Calculated properties

When WPO4F in C2/c ((001) plane strained biaxially by +2%) is calculated with r2SCAN-L, the density of states within about 0.4 eV of the Fermi level is 0.714 states/eV per atom. We ran GGA-PBEsol on Ru2Ir9Co in P4/mmm (-1% biaxial strain in the (100) plane) (remark: doubtful) and found that its magnetic moment is 0.04 μB per atom. We ran GGA-PBEsol on gamma-lithium phosphate and found that its formation energy is -2.46 eV per atom. Experiment gives Li3PO4 (phase not stated) a formation enthalpy of -2095.8 kJ/mol (298.15 K). We ran MACE-MPA-0 (machine-learned potential) on double perovskite barium iron molybdate in Fm-3m and found that its volume is 13.8 Å³ per atom. Experimentally, Ba2FeMoO6 (Fm-3m) has a volume of 13.13 Å³/atom (diffraction).